DFT results

We ran PET-OMat-S (machine-learned potential) on SrZn2Bi2 in I4/mmm and found that its C44 is 17.52 GPa, its maximum zone-centre vibrational frequency of the computational cell is 219.7 cm-1 and its ν_VRH is 0.377. When CdTi2Si in R-3m, no. 166 is calculated with PET-OMAD-S (machine-learned potential), the C44 is 58.85 GPa, the maximum zone-centre vibrational frequency of the computational cell is 432.6 cm-1, the ν_VRH is 0.389, the longitudinal wave speed cL in a polycrystal is 4.427 km/s, the vt (polycrystal) is 1.890 km/s and the Debye temperature from elastic constants is 242.5 K. We ran PET-OMAD-S (machine-learned potential) on ordered Mo0.5W0.5N2 in P-6m2, no. 187 (1/1 superlattice) and found that its C44 is 209.8 GPa, its ν_VRH is 0.258, its longitudinal wave speed cL in a polycrystal is 7.804 km/s, its vt (polycrystal) is 4.459 km/s and its Debye temperature from elastic constants is 699.9 K. We ran PET-OMat-S (machine-learned potential) on Fe2CoGa4 in I4/mmm, no. 139 and found that its C44 is 102.1 GPa, its maximum zone-centre vibrational frequency of the computational cell is 315.7 cm-1, its ν_VRH is 0.257, its longitudinal wave speed cL in a polycrystal is 5.689 km/s, its vt (polycrystal) is 3.252 km/s and its Debye temperature from elastic constants is 453.1 K. When SrO (strontium oxide) in P63/mmc, no. 194 is calculated with hybrid DFT (HSE06), the C44 is 35.07 GPa, the ν_VRH is 0.271, the longitudinal wave speed cL in a polycrystal is 5.480 km/s, the vt (polycrystal) is 3.069 km/s and the Debye temperature from elastic constants is 396.7 K. Experimentally, SrO (Fm-3m) has a Poisson's ratio of 0.235 (isotropic average of measured elastic constants). Experimentally, SrO (rock salt, Fm-3m) has a longitudinal speed of sound of 5.77 km/s (polycrystal), a transverse speed of sound of 3.43 km/s (polycrystal) and a Debye temperature of 446 K (calorimetric, from very high temperature heat capacity). We ran PET-OMat-S (machine-learned potential) on SrMg2Sn2 in I4/mmm, no. 139 and found that its C44 is 18.53 GPa, its ν_VRH is 0.283, its longitudinal wave speed cL in a polycrystal is 3.774 km/s, its vt (polycrystal) is 2.076 km/s and its Debye temperature from elastic constants is 224.9 K. We ran MACE-MPA-0 (machine-learned potential) on Fe6ScAlN in P4/mmm, no. 123 (2/2 superlattice) and found that its C44 is 71.64 GPa, its ν_VRH is 0.359, its longitudinal wave speed cL in a polycrystal is 5.750 km/s, its vt (polycrystal) is 2.699 km/s and its Debye temperature from elastic constants is 399.8 K. When CsSrSb in P4/nmm, no. 129 is calculated with DFT-PBEsol, the C44 is 4.49 GPa, the ν_VRH is 0.300, the longitudinal wave speed cL in a polycrystal is 2.520 km/s, the vt (polycrystal) is 1.347 km/s and the Debye temperature from elastic constants is 124.9 K. We ran PET-OMat-S (machine-learned potential) on BaMgPH in P3m1, no. 156 and found that its C44 is 33.58 GPa, its ν_VRH is 0.226, its longitudinal wave speed cL in a polycrystal is 4.441 km/s, its vt (polycrystal) is 2.643 km/s and its Debye temperature from elastic constants is 313.0 K. We ran PET-OMAD-S (machine-learned potential) on HfNbCS in P-6m2 and found that its C44 is 144.4 GPa, its ν_VRH is 0.244, its longitudinal wave speed cL in a polycrystal is 5.925 km/s, its vt (polycrystal) is 3.449 km/s and its Debye temperature from elastic constants is 473.9 K. When ZrSe2 (zirconium diselenide) in R3m, no. 160 is calculated with r²SCAN+rVV10, the C44 is 7.12 GPa and the ν_VRH is 0.275. We ran DFT-PBEsol on HfSb2 (hafnium diantimonide) in P4/nmm, no. 129 and found that its C44 is 28.17 GPa, its ν_VRH is 0.315, its longitudinal wave speed cL in a polycrystal is 3.895 km/s, its vt (polycrystal) is 2.026 km/s and its Debye temperature from elastic constants is 235.6 K. When BaAgSb in P63/mmc, no. 194 is calculated with SOGGA, the C44 is 28.79 GPa, the ν_VRH is 0.237, the longitudinal wave speed cL in a polycrystal is 3.565 km/s, the vt (polycrystal) is 2.092 km/s and the Debye temperature from elastic constants is 222.6 K. When Au2In3 in P-3m1, no. 164 is calculated with PET-OMat-S (machine-learned potential), the C44 is 4.98 GPa, the maximum zone-centre vibrational frequency of the computational cell is 126.8 cm-1, the ν_VRH is 0.426, the longitudinal wave speed cL in a polycrystal is 2.454 km/s, the vt (polycrystal) is 0.881 km/s and the Debye temperature from elastic constants is 102.6 K. We ran PET-OMat-S (machine-learned potential) on La4Zn2Al in R-3m, no. 166 and found that its C44 is 9.25 GPa, its maximum zone-centre vibrational frequency of the computational cell is 206.0 cm-1, its ν_VRH is 0.353, its longitudinal wave speed cL in a polycrystal is 3.005 km/s, its vt (polycrystal) is 1.431 km/s and its Debye temperature from elastic constants is 155.8 K. When Sc4Te2SeS in R3m (1 + 1 superlattice) is calculated with PET-OMAD-S (machine-learned potential), the C44 is 61.70 GPa, the ν_VRH is 0.240, the longitudinal wave speed cL in a polycrystal is 5.221 km/s, the vt (polycrystal) is 3.053 km/s and the Debye temperature from elastic constants is 364.6 K.